Calculated properties

Hg2Zn3Se4Te [R3m, no. 160], pressurized to 6 GPa by SOGGA -> mean atomic volume 23.6 Å³/atom
C10H10Cl2HgN6O2 [P-1, no. 2] by HSE06+D3 -> mean atomic volume 11.3 Å³/atom [expt.: volume 11.54 Å³/atom (298 K, diffraction)]
NbPd2 [Immm, no. 71], (001) biaxial strain, ε = +2.4% by PBEsol -> mean atomic volume 15.7 Å³/atom
BaMgAu2As2 [P-3m1, no. 164] by PET-OMat-S (machine-learned potential) -> mean atomic volume 23.4 Å³/atom
Ca8InN4 [R-3m, no. 166] by BLYP -> mean atomic volume 26.6 Å³/atom
Hf2S2SeTe [Cm], at 1 GPa by rev-vdW-DF2 -> mean atomic volume 24.3 Å³/atom
Ti4CuTe8 [F-43m, no. 216] by PBEsol -> mean atomic volume 25.7 Å³/atom
TiTaNbMo6 [P312], -0.75% biaxial strain in the (0001) plane by MACE-MPA-0 (machine-learned potential) -> mean atomic volume 16.2 Å³/atom
ZnS (zinc(II) sulfide) [P3m1, no. 156], (10-10) biaxial strain, ε = -2% by r2SCAN -> mean atomic volume 19.1 Å³/atom [expt.: unstrained ZnS (16-layer polytype, P63mc): volume 19.78 Å³/atom (diffraction)]
Ti2HfS4Se2 [Cm, no. 8] by LDA -> mean atomic volume 19.5 Å³/atom
ZrVO4 [P2/c, no. 13], AFM, alternating (001) planes by r2SCAN -> mean atomic volume 10.4 Å³/atom
V2WSi6 [C222, no. 21], uniaxial strain ε = -2% along [001] by HSE06 -> mean atomic volume 12.6 Å³/atom
AgSbSe [Pnma, no. 62], uniaxial strain ε = +1.6% along [001] by HSE06 -> mean atomic volume 29.8 Å³/atom
Sb (elemental antimony) [Im-3m, no. 229] by PET-OMat-S (machine-learned potential) -> mean atomic volume 27.3 Å³/atom [expt.: Sb (R-3m): volume 29.99 Å³/atom (78 K, diffraction)]
Ga2Al5N4Bi3 [R3m] by r2SCAN -> mean atomic volume 17.8 Å³/atom
MnNi2 [C2/m], +2.25% uniaxial strain along [010] by MEAM (force field) -> mean atomic volume 11.5 Å³/atom